First-principles data

At the PBE+U level, Mn4Sn2O9F2 in C2/m shows a volume of 11.9 Å³/atom.

According to DFT (PBEsol), hexagonal Ti<sub>3</sub>Sn (at 9 GPa) has a volume of 16.3 Å³/atom.

According to DFT-LDA, Pt<sub>3</sub>PdSi<sub>4</sub> in #6 (+0.75% biaxial strain in the (010) plane) has a volume of 14.7 Å³/atom.

When ZnSiO3 (C2/c) is measured, the volume is 11.05 Å³/atom (diffraction). According to DFT (PBEsol), ilmenite-type ZnSiO<sub>3</sub> in #148 has a volume of 9.1 Å³/atom.

According to DFT (PBEsol), InGa<sub>5</sub>NAs<sub>5</sub> in #156 has a volume of 21.6 Å³/atom.

At the PET-OMAD-S (machine-learned potential) level, InSbS<sub>3</sub> in #8 (at 0.5 GPa) shows a volume of 28.9 Å³/atom.

According to DFT-LDA, MnNiP<sub>2</sub>S<sub>6</sub> in #5 (-2.4% biaxial strain in the (001) plane) has a volume of 16.6 Å³/atom.

At the PET-OMat-S (machine-learned potential) level, Ta5Ge3 in I4/mcm (-1% uniaxial strain along [110]) shows a volume of 16.7 Å³/atom.

When Zr0.5Ti0.5Se2 (P2/m) is measured, the volume is 23.13 Å³/atom (diffraction). At the r2SCAN meta-GGA level, ordered Zr<sub>0.5</sub>Ti<sub>0.5</sub>Se<sub>2</sub> in #115 shows a volume of 22.8 Å³/atom.

In experiments on NbRh3 (Pm-3m), the volume is 14.34 Å³/atom (diffraction). At the CHGNet 0.3.0 (machine-learned potential) level, NbRh3 in Pm-3m shows a volume of 14.9 Å³/atom.

Experimentally, unstrained AlCu (C2/m) has a volume of 14.03 Å³/atom (diffraction). According to EAM (force field), AlCu in #123 (-1.5% uniaxial strain along [110]) (remark: doubtful: it relaxed to a cell whose proportions differ from the given one's by over 8%) has a volume of 12.6 Å³/atom.

Experimentally, Sb2Te3 (R-3m) has a volume of 31.97 Å³/atom (302 K, diffraction). According to PET-MAD-S 1.6+D3(BJ) (machine-learned potential), Sb2Te3 in R-3m has a volume of 32.9 Å³/atom.

According to DFT (PBE), LaY<sub>3</sub>Al<sub>8</sub> in #12 has a volume of 20.9 Å³/atom.

According to DFT (PBE), Au<sub>2</sub>PdInSn<sub>4</sub> in #31 (at 0.5 GPa) has a volume of 24.8 Å³/atom.

At the DFT (PBEsol) level, Cd<sub>2</sub>Zn<sub>2</sub>S<sub>3</sub>Se in #8 shows a volume of 22.8 Å³/atom.

In the lab, FeNi (P4/mmm) shows a volume of 11.49 Å³/atom (diffraction). At the AM05 level, FeNi in #221 shows a volume of 11.0 Å³/atom.